{"compound": "PtNiCuAl₃", "space_group": "P3m1, #156", "system": "neutral V_Pt center, 36-atom host supercell", "method": "LDA", "density of states within about 0.4 eV of the Fermi level [states/eV per atom]": 0.272}
{"compound": "Mo₃SnS₆Se₂", "space_group": "P3m1, #156", "system": "Al_Sn center, 1-in-4 replacement", "method": "r2SCAN", "density of states within about 0.4 eV of the Fermi level [states/eV per atom]": 0.098}
{"compound": "Ni₃CoPt₂", "space_group": "Pm, #6", "method": "PBEsol", "density of states within about 0.4 eV of the Fermi level [states/eV per atom]": 1.325, "spin polarisation near the Fermi level [%]": -51.64, "largest spin moment on one atom [μB]": 1.887, "energy of mixing from NiPt and NiCo in the P2/m structure [meV/atom]": -2.803}
{"compound": "ordered Ba₀.₇₅Sr₀.₂₅Mg₂", "space_group": "P3m1, #156", "system": "La_Ba center (next to 3 Ba, 12 Mg and 1 Sr), 1-in-9 replacement", "method": "HSEsol", "density of states within about 0.4 eV of the Fermi level [states/eV per atom]": 0.683}
{"compound": "Ta₅Sb₄", "space_group": "I4/m, #87", "method": "r2SCAN+SOC", "density of states within about 0.4 eV of the Fermi level [states/eV per atom]": 0.369}
{"compound": "Nb3B2", "space_group": "P4/mbm", "system": "Zn substituting for Nb (12-fold site), 1 in 18", "method": "r2SCAN", "density of states within about 0.4 eV of the Fermi level [states/eV per atom]": 0.315}
{"compound": "CaFeCoC₂", "space_group": "I4̄m2, #119", "system": "B_C center, dopant: B, 10%", "method": "r2SCAN", "density of states within about 0.4 eV of the Fermi level [states/eV per atom]": 0.394}
{"compound": "MgY5Sc4", "space_group": "P4/mmm", "system": "neutral Mg interstitial, 40-atom cell", "method": "r2SCAN", "density of states within about 0.4 eV of the Fermi level [states/eV per atom]": 1.327}
{"compound": "D022 niobium trialuminide", "system": "Sn_Al center (site 2 of 2), 1-in-27 replacement", "method": "r2SCAN", "density of states within about 0.4 eV of the Fermi level [states/eV per atom]": 0.150}
{"compound": "Ca₄Ir", "space_group": "Pm3̄m, #221", "method": "r2SCAN", "density of states within about 0.4 eV of the Fermi level [states/eV per atom]": 0.608}
{"compound": "ordered Zr₀.₇₅Ti₀.₂₅N", "space_group": "I4/mmm, #139", "method": "PBEsol", "density of states within about 0.4 eV of the Fermi level [states/eV per atom]": 0.379}
{"compound": "Rh₃Bi₂S₂", "space_group": "R3̄m, #166", "system": "Al_Rh center, 1-in-12 replacement", "method": "vdW-DF3-opt2", "density of states within about 0.4 eV of the Fermi level [states/eV per atom]": 0.459}
{"compound": "NiPdZn₁₀", "space_group": "Imm2, #44", "method": "r2SCAN", "density of states within about 0.4 eV of the Fermi level [states/eV per atom]": 0.274, "energy of mixing from PdZn5 and NiZn5 in the P-62m structure [meV/atom]": 1.390}
{"compound": "V₆IrNi", "space_group": "Pm3̄, #200", "system": "Au_Ir center, 1-in-4 replacement", "method": "GAM", "density of states within about 0.4 eV of the Fermi level [states/eV per atom]": 1.205}
{"compound": "layered perovskite SRO214", "system": "Na_Sr center, 1-in-10 replacement", "method": "HSE06", "density of states within about 0.4 eV of the Fermi level [states/eV per atom]": 0.350}
{"compound": "L12 Fe₃Ge", "method": "PBEsol", "density of states within about 0.4 eV of the Fermi level [states/eV per atom]": 0.932, "spin polarisation near the Fermi level [%]": -52.18, "largest spin moment on one atom [μB]": 2.140, "experiment": "ordered moment = 2.2 μB (for Fe, magnetization and Mossbauer spectroscopy)"}
{"compound": "La2Ir3RhSi4", "space_group": "C222", "system": "In substituting for Si (next to 4 Ir and 1 Si), 1 in 12", "method": "LDA", "density of states within about 0.4 eV of the Fermi level [states/eV per atom]": 0.459}
{"compound": "MnFePt2Ni4", "space_group": "C2/m", "method": "PBEsol", "remark": "doubtful: it relaxed to a cell whose proportions differ from the given one's by over 8%", "density of states within about 0.4 eV of the Fermi level [states/eV per atom]": 1.399, "spin polarisation near the Fermi level [%]": -23.78, "largest spin moment on one atom [μB]": 3.192}
{"compound": "Y₅S₇", "space_group": "C2/m, #12", "system": "Br_S center (site 2 of 4), 1-in-21 replacement", "method": "HSE06", "density of states within about 0.4 eV of the Fermi level [states/eV per atom]": 0.191}
{"compound": "Cu4In3Bi", "space_group": "Pmm2", "method": "LDA", "density of states within about 0.4 eV of the Fermi level [states/eV per atom]": 0.386}
{"compound": "Sr₂Pd₃AlSi₄", "space_group": "C222, #21", "method": "r2SCAN", "density of states within about 0.4 eV of the Fermi level [states/eV per atom]": 0.352}
{"compound": "Ca₄AlSn₃", "space_group": "C2/c, #15", "method": "r2SCAN", "density of states within about 0.4 eV of the Fermi level [states/eV per atom]": 0.237}
{"compound": "SrLaAs₂O₈", "space_group": "I4̄, #82", "system": "Si_As center (site 1 of 2), 1-in-4 replacement", "method": "SCAN", "density of states within about 0.4 eV of the Fermi level [states/eV per atom]": 0.730}
{"compound": "Y₃Au₂Ga", "space_group": "P4/mmm, #123", "system": "neutral Yᵢ center, 24-atom host supercell", "method": "LDA", "density of states within about 0.4 eV of the Fermi level [states/eV per atom]": 0.665}